DFT results

DFT-PBEsol gives a (001)-cut slab of YSc2Te4 (~13 Å thick, indexed on the ordered crystal's axes, outermost Te replaced by S) a density of states within about 0.2 eV of the Fermi level of 0.578 states/eV per atom. DFT-PBEsol predicts that a Bi-on-Sr substitution in antiferrodistortive strontium titanium oxide (on 1 of 8 sublattice sites) (remark: doubtful) has a net spin moment of the cell of 0.300 μB and a largest spin moment on one atom of 0.036 μB. hybrid DFT (HSE06) predicts that a Sc-on-Ca substitution in tetragonal CaMgNiGe2 (space group I-4m2) (on 1 of 5 sublattice sites) has a density of states within about 0.4 eV of the Fermi level of 0.254 states/eV per atom. MS0 gives LiSrBi (space group P4/nmm) a volume of 29 Å³ per atom. DFT-PBEsol gives the (100) surface of RhPdGa (space group I4mm) (11.6 Å film) a density of states within about 0.2 eV of the Fermi level of 0.744 states/eV per atom. DFT-PBEsol predicts that a (10-10)-oriented hexagonal Ti2Co3Ge surface (space group P6_3/mmc) (12.5 Å thick film) has a density of states within about 0.2 eV of the Fermi level of 1.132 states/eV per atom. hybrid DFT (HSE06) predicts that a (110)-oriented monoclinic SrAg2Te2 surface (space group C2/c) (9.7 Å thick film) has a surface energy of 0.3 J/m². hybrid DFT (HSE06) gives a (010)-oriented orthorhombic SrLaAuSTe2 surface (space group Cmcm) (14.4 Å thick film) a surface energy of 0.5 J/m². hybrid DFT (HSE06) predicts that tetragonal CaCu2Zn2 (space group I4/mmm) has a density of states within about 0.2 eV of the Fermi level of 0.385 states/eV per atom. DFT-PBEsol gives tetragonal Ir8Pt (space group I4/mmm) an elastic constant C33 of 616.9 GPa, an elastic constant C44 of 255.2 GPa, a Poisson's ratio (Hill average) of 0.253, a longitudinal speed of sound in a polycrystal of 5.442 km/s, a transverse speed of sound in a polycrystal of 3.128 km/s and an elastic Debye temperature of 427.5 K. HSE12s gives a (101) slab of tetragonal silver tetraiodomercurate(II) (Ag2HgI4) (space group I-42m) (5.7 Å thick film) a calculated band gap of 3.1 eV. Experiment gives Ag2HgI4 (I-4) a band gap of 2.45 eV (nanostructure, diffuse reflectance). HSE12s gives a neutral interstitial H atom in hexagonal ZrTa2AlC2 (space group P6_3/mmc) (cell size N_atoms = 48) (remark: doubtful: the average over energy may be far from the value at the Fermi level itself, and can even change the other way) a density of states within about 0.4 eV of the Fermi level of 0.236 states/eV per atom. rev-vdW-DF2 gives a (101)-oriented tetragonal Pt5Zn4Ga surface (space group P4/mmm) (8.4 Å thick film) (remark: doubtful: the cells may differ in a second way, such as a distortion that only some of them made, so their differences needn't come from the stated change) a density of states within about 0.2 eV of the Fermi level of 0.295 states/eV per atom. DFT (r2SCAN) gives the (010) surface of CaY5Se6 (space group C2/m) (12.1 Å film) a density of states within about 0.2 eV of the Fermi level of 0.489 states/eV per atom. HSEsol predicts that a (100)-oriented tetragonal Zr4NbN4 surface (space group I4/m) (7.1 Å thick film) has a work function of 2.4 eV. hybrid DFT (HSE06) gives a Si-on-Cr substitution in cubic CrIr3 (space group Pm-3m) (on 1 of 8 sublattice sites) (remark: doubtful) a net spin moment of the cell of 9.754 μB. DFT-PBEsol predicts that a (001)-oriented monoclinic RhTaO4 surface (space group P2/c) (5.1 Å thick film) has a work function of 5.6 eV. DFT-PBEsol gives MgCu2GeSe4 (space group I-42m) a lowest optical phonon at the zone centre (negative if imaginary) of 52.32 cm⁻¹. DFT-PBEsol gives rhombohedral MgCrO3 (space group R-3) (remark: without LO-TO splitting) a top optical phonon of 656 cm⁻¹. hybrid DFT (HSE06) predicts that a Hg-on-Zn substitution in monoclinic PdAu2Cu2Zn2 (space group C2/m) (on 1 of 8 sublattice sites) has a density of states within about 0.4 eV of the Fermi level of 0.241 states/eV per atom. hybrid DFT (HSE06) gives Ga substituting for Al (next to 3 Al and 5 Au) in Sr2Au5Al5 (space group Pmmm) (1 in 10) a density of states within about 0.4 eV of the Fermi level of 0.316 states/eV per atom. DFT-PBEsol predicts that the (110) surface of B2 ScPt (space group Pm-3m) (6.9 Å film) has a work function of 3.8 eV. DFT (r2SCAN) gives a neutral C vacancy in Ti3CS (space group Cmcm) (30-atom cell) a mean outward shift of the defect site's first shell of neighbours of 0.037 Å and a largest shift of a host atom of 0.124 Å. DFT-PBEsol predicts that a (100)-oriented tetragonal Hf2Rh2Au surface (space group P4/mbm) (11.0 Å thick film) has a surface energy of 2.0 J/m².